CuSiO3 (space group Pmma), +0.5% (001) biaxial strain by r2SCAN+D3(BJ) (remark: not the ground state; without LO-TO splitting) -> maximum zone-center phonon frequency (no LO-TO splitting) 1094 cm-1
Ag3PdNi (space group P2/m), 4 GPa by DFT-HSE06 -> D(E) averaged from about 0.2 eV below to about 0.2 eV above EF 0.259 states/eV per atom
ordered Cs0.5K0.5Br (space group R-3m), 3 GPa by AM05 -> cell volume per atom 36 A^3/atom
GdInAl3 (space group I4mm) by DFT-r2SCAN (remark: not the ground state) -> magnetic moment per atom 1.5 μ_B/atom
AgCuIn2Te4 (space group I-42m), -2% (001) biaxial strain by DFT-PBEsol -> min. optical phonon freq. at Γ (imag. as negative) 35.25 cm-1
HfIrCuIn (space group F-43m) by DFT-HSE06 -> elastic constant C44 80.39 GPa, Poisson's ratio (Voigt–Reuss–Hill average) 0.369
ScZrAu6 (space group P4/mmm), in the ScZrRh6 lattice by DFT-r2SCAN -> phonon-limited basal-plane resistivity at 300 K 47.72 μΩ-cm, phonon-limited electrical resistivity ρc at 300 K 41.84 μΩ-cm, electron-phonon coupling constant λ 0.677, average distance an electron travels between collisions at 300 K 2.901 nm
RbLa2TlSe4 (space group P-6m2) by DFT-r2SCAN -> average electron effective mass 0.98 m_e
zinc-blende MgSe by PET-OMAD-S (machine-learned potential) -> lattice thermal conductivity at 300 K, averaged over x, y and z 11.65 W m-1 K-1, isotopically pure lattice thermal conductivity κ_pure at 300 K, averaged over x, y and z 12.21 W m-1 K-1
AgIn4AlSe8 (space group P-42m) by DFT-r2SCAN -> formation enthalpy -0.7 eV per atom
ordered Ga0.75Al0.25Sb0.75As0.25 (space group Pm) by LAK (remark: doubtful: it includes the strain energy of another functional's geometry) -> formation enthalpy -0.3 eV per atom
SnHg2Cd2S5 (space group Imm2) by DFT-HSE06 -> computed direct band gap 1.203 eV
ordered Ba0.5Sr0.5WO4 (space group I-4) by DFT-HSE06 -> computed band gap 6.1 eV
ordered AgSbSe0.5S2.5 (space group Cm) by mBEEF (remark: doubtful: the cell and its end members may not have kept one structure) -> ΔE_mix vs. Cmcm AgSbSe3 and Cmcm AgSbS3 4.392 meV atom⁻¹
ordered InAs0.5P0.25Sb0.25 (space group I-4) by MS1 -> formation enthalpy -0.2 eV per atom
SbGaO3 (space group Pcca) by LDA (VWN) -> computed band gap 1.6 eV
CsNaHgSe2 (space group I-4m2) by DFT-PBEsol -> hole effective mass mh* harmonically averaged over directions 0.242 m_e, shear modulus (VRH average) 12.11 GPa, modulus of elasticity (Hill average) 30.60 GPa, elastic constant C11 47.76 GPa, elastic constant C12 11.82 GPa
Ta2Rh (space group I4/mcm) by PBEsol+DMFT -> highest long-lived on-site d-electron moment in the paramagnetic (PM) phase 0.000 Bohr magnetons, maximum instantaneous local moment of a d shell 1.255 Bohr magnetons, quasiparticle mass enhancement factor m*/mb 1.011
LiCa2AsO (space group P4/mmm) by PBEsol on HSE06 bands + SOC -> mean mobility of electrons over crystal directions at 300 K 145.5 cm² V⁻¹ s⁻¹, electron mobility in the ab plane at 300 K 123.0 cm² V⁻¹ s⁻¹, electron mobility parallel to c at 300 K 190.6 cm² V⁻¹ s⁻¹, μh (300 K, directional average) 139.6 cm² V⁻¹ s⁻¹, basal-plane hole mobility at 300 K 63.59 cm² V⁻¹ s⁻¹, mobility of holes in the c direction at 300 K 291.5 cm² V⁻¹ s⁻¹
tetragonal TlInTe2, 6 GPa by DFT-r2SCAN -> lattice constant a 8.105 Å, c 7.014 Å, ρ_calc 8.281 g/cm3, mean nearest-neighbour distance 2.949 Å, smallest first-neighbour distance of indium 2.789 Å, distance from indium to the furthest atom in its first coordination sphere 2.789 Å; vs experimental value: TlInTe2 (tetragonal TlSe-type (B37), I4/mcm) at ambient pressure: a = 8.48, c = 7.189 Å (powder, X-ray diffraction)
Ba2SeSI2 (space group C2) by PET-OMat-S (machine-learned potential) -> cell volume per atom 40 A^3/atom
LaCo2SnSi (space group I4mm) by PET-OMat-S (machine-learned potential) (remark: without LO-TO splitting) -> maximum zone-center phonon frequency (no LO-TO splitting) 369 cm-1
Mg2Ge (space group P-62m) by DFT-r2SCAN -> cell volume per atom 20 A^3/atom
TiSiC2 (space group P-4m2) by DFT (LDA) -> average electron effective mass 0.49 m_e
ordered In0.4Al0.6P (space group I-4m2), 3 GPa by DFT-HSE06 -> cell volume per atom 22 A^3/atom
Zr2TiAu (space group P4/mmm), +0.8% (100) biaxial strain by DFT-r2SCAN -> c 8.146 Å, ρ_calc 8.783 g/cm3, mean nearest-neighbour distance 3.011 Å, smallest first-neighbour distance of gold 3.004 Å, distance from gold to the furthest atom in its first coordination sphere 3.174 Å, lattice strain Δd/d0 of the (100) planes -0.828 %
Cs2SnCl4I2 (space group I4/mmm) by r2SCAN+D3(BJ)-ATM+SOC -> formation enthalpy -1.7 eV per atom
Mo4ZnGeC2 (space group P-6m2) by PET-OMAD-S (machine-learned potential) -> bulk modulus B0 186 GPa
ordered CsSnBrCl1.5I0.5 (space group Amm2) by DFT-HSE06 -> computed band gap 1.7 eV
ordered CoSn1.5Si0.5 (space group Pn-3m) by DFT (LDA) -> D(E) averaged from about 0.4 eV below to about 0.4 eV above EF 0.501 states/eV per atom, shear modulus (VRH average) 39.36 GPa, modulus of elasticity (Hill average) 106.9 GPa, Γ-point frequency of the computational cell's topmost phonon branch 253.8 cm-1, Poisson's ratio (Voigt–Reuss–Hill average) 0.358, longitudinal wave velocity of the polycrystalline aggregate 4.665 km/s
KNbO3 (space group P4mm), ε_[001] = +1%, uniaxial by DD-r2SCANH -> computed direct band gap 4.522 eV
LaAlCO (space group R-3m) by DFT (LDA) -> average electron effective mass 0.34 m_e